Computed values

TaNi4Al5 (space group P4/mmm)
functional: BLYP
remark: doubtful: it includes the strain energy of another functional's geometry
energy of formation: -0.55 eV/atom

CsInZnSe2 (space group Cmme)
functional: HSE06
remark: doubtful: it includes the strain energy of another functional's geometry
energy of formation: -0.75 eV/atom

alpha-MoB2 (space group P6/mmm)
functional: rSCAN
remark: doubtful: it includes the strain energy of another functional's geometry
energy of formation: -0.30 eV/atom
expt.: formation enthalpy = -96.2 kJ/mol, or -0.332 eV/atom (hexagonal, 298 K)

rhombohedral PtB (platinum monoboride) (space group R$\bar{3}$m)
functional: LDA
energy of formation: -0.18 eV/atom

orthorhombic AuLaSe$_2$ (space group Pnnm)
functional: PBEsol
energy of formation: -1.22 eV/atom

rhombohedral Sc$_4$HgAs$_4$Se (space group R3m)
functional: SCAN
remark: doubtful: it includes the strain energy of another functional's geometry
energy of formation: -0.90 eV/atom

trigonal Hg$_2$Pb$_2$STe$_3$ (space group P3m1)
functional: LAK
remark: doubtful: it includes the strain energy of another functional's geometry
energy of formation: -0.15 eV/atom

W2Pt4CuNi (space group P4/nmm)
functional: BEEF-vdW
remark: doubtful: it includes the strain energy of another functional's geometry
energy of formation: -0.14 eV/atom

orthorhombic Cu$_3$Co$_4$Ru (space group Pmmm)
functional: r2SCAN
remark: doubtful: it includes the strain energy of another functional's geometry
energy of formation: 0.15 eV/atom

tetragonal CdCu$_2$SiSe$_4$ (space group I$\bar{4}$2m)
functional: PBEsol
energy of formation: -0.36 eV/atom

rhombohedral HgPb$_3$STe$_3$ (space group R3m)
functional: PBEsol
energy of formation: -0.31 eV/atom

orthorhombic TlGaMn$_4$ (space group Cmmm)
functional: PBEsol
energy of formation: 0.23 eV/atom

tetragonal Au$_4$Ni (space group I4/mmm)
functional: rVV10
remark: doubtful: it includes the strain energy of another functional's geometry
energy of formation: 0.06 eV/atom

WMo3S2Se6 (space group P3m1)
functional: PBEsol
remark: doubtful: it includes the strain energy of another functional's geometry
energy of formation: -0.75 eV/atom

hexagonal In$_8$Co (space group P$\bar{6}$2m)
functional: LDA
remark: doubtful: it includes the strain energy of another functional's geometry
energy of formation: 0.02 eV/atom

Zr2C3 (space group Cmcm)
functional: optB86b-vdW
remark: doubtful: it includes the strain energy of another functional's geometry
energy of formation: -0.18 eV/atom

orthorhombic NbRb$_3$Se$_2$Te$_2$ (space group Fmm2)
functional: r2SCAN
energy of formation: -1.17 eV/atom

monoclinic GaAgMg$_2$Te$_3$Se (space group Cm)
functional: SevenNet-0 (machine-learned potential)
energy of formation: -0.65 eV/atom

trigonal As$_2$Se$_3$ (arsenic(III) selenide) (space group P$\bar{3}$m1)
functional: vdW-DF3-opt2
energy of formation: -0.12 eV/atom
expt.: As2Se3 (P21/c): formation enthalpy = -85.9 kJ/mol (at 298 K, by fluorine combustion calorimetry)

NbCo3B2 (space group P6/mmm)
functional: PET-OMat-S (machine-learned potential)
energy of formation: -0.40 eV/atom

monoclinic C$_6$H$_6$IP (space group P2$_1$/m)
functional: PET-MAD-S 1.6+D3(BJ) (machine-learned potential)
energy of formation: 0.03 eV/atom

trigonal Al$_2$TeSe (space group P$\bar{3}$m1)
functional: r²SCAN+D3(BJ)
energy of formation: -0.59 eV/atom

Li2PbGeS3Se (space group Cc)
functional: PBEsol
energy of formation: -0.81 eV/atom

AgHf2N3 (space group P-3m1)
functional: PBEsol
energy of formation: -1.20 eV/atom